First-principles data

At the RPBE level, a (112)-oriented Pd5PbSb surface (P4/mmm) shows an adsorption energy of OH by RPBE of 0.55 eV, an adsorption energy of OOH by RPBE of 3.79 eV and an adsorption energy of OH less that of OOH by RPBE of -3.245 eV. According to r2SCAN, a (10-14)-oriented Pb2SbI surface (R-3m) has a surface energy of 0.2 J/m². According to r2SCAN, with faces that a learned potential relaxed and DFT didn't, Ta4GaC3 (P63/mmc) has a formation energy of a 5 nm particle, from slabs that a learned potential relaxed and DFT didn't of -0.380 eV per atom. At the r2SCAN level, TaNb6Sb (Pm-3) shows a mean energy of a set of vacancies of 3.35 eV. When KCu2NbSe4 (Ama2) is measured, the volume is 25.42 Å³/atom (diffraction). At the r2SCAN level, KCu2NbSe4 (Ama2) shows a volume of 26 Å³ per atom. According to r2SCAN, a (301)-oriented Zr4PtAl surface (I422) has a surface energy of 1.9 J/m². At the r2SCAN+rVV10, against HSE06's band edges level, an arsenic atom occupying an oxygen lattice site (AsO) in BiCoC3O3 (I41/amd) shows a defect's donor level, below the conduction-band bottom of 2.22 eV, a defect's acceptor level, above the valence-band top of 0.61 eV, a defect's deepest level, from the nearer band edge of 0.61 eV, a peak of the defect's emission of 1.41 eV and a defect's classical barrier to capture of 2.29 eV. According to r2SCAN+rVV10, a (10-1)-oriented Th4Ge3N2 surface (C2/m) has a surface energy of 1.3 J/m². According to r2SCAN, a (021)-oriented HfTa2Si6 surface (C222) has a work function of 4.7 eV. According to r2SCAN+rVV10, chalcopyrite GaAlAs2 (I-42d) has a bulk modulus of 76 GPa. At the r2SCAN level, the (100) surface of Nb3Te (Pm-3n) shows a work function of 3.8 eV. At the r2SCAN level, a (101)-oriented Pt2MnSi surface (Pnma) shows a work function of 4.5 eV. According to RPBE, RuVTe3 (P21/m) (compare: mixture) has a volume in RPBE of 35.39 Å³ per atom, a formation energy in RPBE of -0.219 eV per atom and a largest moment on an atom in RPBE of 0.09 μB. According to r2SCAN+rVV10, Sr5Ga2Bi (I4/mcm) has a net magnetic moment of 0.3 μB per atom. At the r2SCAN level, the hydrogen interstitial (H_i) in LiCa2FeN2 (P42/mnm) shows a binding energy of one added H atom of 0.09 eV, a volume that one added H atom takes up of 1.3 Å³ and a change of the cell's net moment with one H atom added of 1 μB. At the r2SCAN level, double perovskite Sr2LaBiO6 shows a shear modulus of 53 GPa and a Young's modulus of 139 GPa. At the r2SCAN level, Co5Pt7 (Cm) shows a net magnetic moment of 1.0 μB per atom. According to r2SCAN, Co2P (P-6) has a theoretical band gap of 0.0 eV. According to the study of adsorption in HSE06 (starting from r2SCAN's structures), a (11-20)-oriented NiAs-type RhBi surface has an adsorption energy of H by HSE06 of -0.66 eV, an adsorption energy of CO by HSE06 of -1.69 eV and an adsorption energy of H less that of CO by HSE06 of 1.03 eV. According to r2SCAN+rVV10, quasi-harmonic to first order, InSiS3 (P-31m) has a thermal expansion along c at 300 K by r2SCAN of 16.9 10⁻⁶/K. In the lab, ScVO4 (I41/amd) shows a volume of 11.79 Å³/atom (296 K, diffraction). According to r2SCAN, scandium orthovanadate (P2/c) has a volume of 10 Å³ per atom. According to HSE06, tristrontium diphosphide (C2/m) has a theoretical least direct gap of 2.29 eV and a theoretical band gap with spin-orbit coupling of 2.25 eV. According to r2SCAN+rVV10, Sr2CeO4 (Pbam) has a shear modulus of 51 GPa and a Young's modulus of 132 GPa. According to r2SCAN, Ca2InSn (Amm2) has a formation energy of -0.7 eV per atom.